Computed values

Task: estimate the TASK result for a neutral chlorine monovacancy (4-fold site) in KMgCl3 (potassium magnesium trichloride) (space group P4/mbm) (periodic cell with 40 atoms).
Answer: calculated widest band gap in the vicinity of the Fermi level 4.353 eV and calculated highest occupied to lowest unoccupied eigenvalue gap 2.847 eV

Task: estimate the HISS result for a neutral sulfur monovacancy (next to 2 Ag and 3 Cr) in TaCr3Ag2S8 (space group P2/m) (periodic cell with 28 atoms) (remark: not the ground state).
Answer: calculated widest band gap in the vicinity of the Fermi level 1.142 eV, calculated highest occupied to lowest unoccupied eigenvalue gap 1.142 eV, net μ_spin per cell 18 μ_B and maximum local spin moment 3.064 μ_B

Task: estimate the DFT-HSE06 result for a substitutional iridium impurity at the tantalum site in Ta2Ba4O9 (space group P63/m) (1/4 substitution).
Answer: calculated widest band gap in the vicinity of the Fermi level 2.331 eV, calculated highest occupied to lowest unoccupied eigenvalue gap 1.459 eV, net μ_spin per cell 2 μ_B and maximum local spin moment 1.200 μ_B

Q: What does DFT-HSE06 give for neutral zirconium on the titanium site in TiZr2GeO8 (space group C222) (periodic cell with 48 atoms)?
A: The calculated widest band gap in the vicinity of the Fermi level is 4.596 eV and the calculated highest occupied to lowest unoccupied eigenvalue gap is 4.596 eV.

Task: estimate the DFT-PBEsol result for a substitutional manganese impurity at the magnesium site in MgTa2O6 (magnesium ditantalate) (space group P42/mnm) (1/4 substitution) (remark: doubtful).
Answer: calculated widest band gap in the vicinity of the Fermi level 0.833 eV
Experimentally, MgTa2O6 (P42/mnm) has an optical gap of 4.28 eV (at an unstated temperature, from the absorption edge in transmission, on a single crystal).

Q: What does DFT-HSE06 give for a substitutional selenium impurity at the arsenic site (site 3 of 4) in Ga7P3As4 (space group R3m) (6.25% Se doping)?
A: The calculated widest band gap in the vicinity of the Fermi level is 1.355 eV and the calculated highest occupied to lowest unoccupied eigenvalue gap is 0.000 eV.

Q: What does MS-B86bl give for a substitutional silicon impurity at the aluminum site (next to 2 As and 2 P) in Al4Ga3P2As5 (space group I-4m2) (1/8 substitution)?
A: The calculated widest band gap in the vicinity of the Fermi level is 1.165 eV and the calculated highest occupied to lowest unoccupied eigenvalue gap is 0.000 eV.

Q: What does DD-r2SCANH give for Cd substituting for Zn (site 1 of 2) in MgZn4O5 (space group Immm) (1 in 20)?
A: The calculated widest band gap in the vicinity of the Fermi level is 3.910 eV and the calculated highest occupied to lowest unoccupied eigenvalue gap is 3.910 eV.
Measurements on Mg0.2Zn0.8O (wurtzite, P63mc) find a band gap of 3.58 eV (film, 300 K, UV-Vis transmittance and reflectance).